formula	symmetry	case	experiment	functional	remark	result
Sn2Y	No. 63	(151) surface	-	PBEsol	-	work function 3.87 eV
FeMnSn4	No. 97	-	-	r2SCAN	-	magnetic moment 0.00 μB/atom
AuCdSb	No. 216	-	-	r2SCAN	-	energy of the cheapest swap of two unlike atoms 0.34 eV
defect chalcopyrite Ga2Se4Zn	-	-	density = 5.21 g/cm³ (defect chalcopyrite, structure assignment uncertain)	r²SCAN+rVV10	-	density 5.20 g/cm³; energy above competing phases -28 meV/atom; cohesive energy 3.40 eV/atom
wurtzite GaSb	P63mc	-	GaSb (phase not stated): shear modulus = 34.2 GPa (isotropic average); GaSb (zincblende, F-43m): Young's modulus = 88 GPa (isotropic polycrystal average)	r²SCAN+rVV10	-	shear modulus 35 GPa; Young's modulus 86 GPa
GaTi6Zn	No. 200	(321) surface	-	r2SCAN	-	work function 3.63 eV
Ag2BaCuO8V2	No. 2	-	-	r2SCAN	-	volume 13.7 Å³/atom
RbSc3Se4	No. 194	-	-	r²SCAN+rVV10	-	density 4.76 g/cm³; energy above competing phases 17 meV/atom; cohesive energy 4.88 eV/atom; states at Fermi level 0.46 per eV per atom
CsCl-type CoHf	-	(110) surface	-	r2SCAN	on (110), nearest to Co and Hf	barrier to splitting adsorbed H2O in r2SCAN 0.27 eV; energy of H2O's fragments side by side in r2SCAN -3.28 eV; transition-state energy for splitting H2O in r2SCAN -0.679 eV
Hf3CuGa3	C2/m	(001) surface	-	r2SCAN	-	surface energy 1.81 J/m2
Au6Rb4S2Se3	No. 190	-	-	r²SCAN+rVV10	-	bulk modulus 21 GPa
ThPd	Pnma	-	volume = 24.25 Å³/atom (diffraction)	r2SCAN	-	volume 24.4 Å³/atom
Al4C4Si	No. 62	-	Al4C4Si (hexagonal, P63mc): density = 3.03 g/cm³	r2SCAN	-	density 3.05 g/cm³; energy above competing phases 33 meV/atom; cohesive energy 5.71 eV/atom
Rh3TiZr2	No. 71	(001) surface	-	r2SCAN	-	work function 3.86 eV
Ga3Nd3Ni2	No. 63	-	-	r2SCAN	-	bulk modulus 74 GPa
NTi3Zn	No. 63	Cl_i center	-	r2SCAN	-	change of the cell's net moment with one Cl atom added 0.00 μB
C2Cr3	No. 63	(130) surface, spin-restricted	-	r²SCAN+rVV10	-	work function 4.63 eV
Ti3Ni12Ga	P-6m2	-	-	r2SCAN	-	shear modulus 94 GPa; Young's modulus 246 GPa
Ruddlesden–Popper Ba3O7Zr2	-	-	-	r2SCAN	-	formation energy -3.47 eV/atom
ZrMnPt6	P4/mmm	-	-	r2SCAN	-	volume 15.6 Å³/atom
ZnBeGe2N4	Pc	(100) surface	-	r²SCAN+rVV10	from the mean of two faces 0.6 eV apart	semilocal ionisation energy 6.29 eV; semilocal electron affinity 3.23 eV
alpha-N4Si3	No. 159	-	Young's modulus = 310 GPa (α, ceramic); N4Si3 (phase not stated): shear modulus = 120 GPa (ceramic, hot-pressed)	r2SCAN	-	shear modulus 145 GPa; Young's modulus 362 GPa
As3Mg2PPb2	No. 5	-	-	HSE06	-	computed least direct gap 0.60 eV
Ca2PuRu2	I4/mmm	-	-	r2SCAN	-	magnetic moment 0.67 μB/atom